Simulation summary

Formula, Symmetry, Case, Method, Remark, Result, measured
MnNiAl2, "P4/mmm, tetragonal", -, DFT-HSE06, doubtful: the result may have an error that comes from the set-up or the analysis; without LO-TO splitting, highest Γ-point phonon frequency 277 cm⁻¹, -
InAlPSb, "P2_1/m, monoclinic", -, DFT-r2SCAN, -, minimum distance from Al to its nearest neighbors 2.388 Å; distance from Al to its farthest first-shell neighbor 2.536 Å, -
MgZnNa4Si2Se8, "Amm2, orthorhombic", at 1 GPa, DFT-HSE06, -, calculated direct band gap 2.257 eV, -
Pb4STe3, R-3m, -3% biaxial strain in the (0001) plane, DFT-PBEsol, -, strain energy per atom 12.25 meV per atom; average in-plane stress (tensile positive) -2.128 GPa, -
Ti3W2Rh, I4/mmm, I4/mmm order with 67% unlike pairs, PET-MAD-S 1.6 (machine-learned potential), -, polycrystalline transverse sound velocity 2.225 km s⁻¹; Debye temperature from elastic wave velocities 299.3 K, -
Zn4Ga2N, "I4_1/amd, tetragonal", -, DFT-r2SCAN, -, calculated bandgap 0.00 eV, -
Sr2GaO3Br, P4/nmm, at 9 GPa, DFT-HSE06, -, calculated direct band gap 4.891 eV, -
C18H10Cl2N2O4, P21/c, at 4 GPa, r2SCAN+D3(BJ), -, atomic volume 8.7 Å^3/atom, "C18H10Cl2N2O4 (P21/c) at ambient pressure: volume 10.73 Å³/atom (305 K, diffraction)"
BaCrF6, "Fm-3m, cubic", parallel spins, DFT-PBEsol, -, calculated bandgap 0.00 eV, -
Ta5V2, "I4/mmm, tetragonal", -, PET-OMAD-S (machine-learned potential), -, wavenumber of the lowest-lying optical phonon at the Brillouin zone centre (negative if imaginary) 30.45 cm⁻¹, -
Ta4CrW3N4, "I4mm, tetragonal", (001)-plane biaxial strain: +1.5%, DFT (LDA), -, DOS within ~0.4 eV of E_F 0.317 states/eV per atom, -
NaCrSe2, P-3m1, -, WC, -, "max. atomic spin moment m_s 2.780 μ_B; E_MAE (easy axis > 0) 0.006 meV per atom; volumetric magnetocrystalline anisotropy K_mc (positive for easy axis, negative for easy plane) 0.044 MJ/m³; orbital moment of the most magnetic element 0.000 μ_B", "NaCrSe2 (R-3m): ordered moment 2.36 μB (for Cr, powder neutron diffraction)"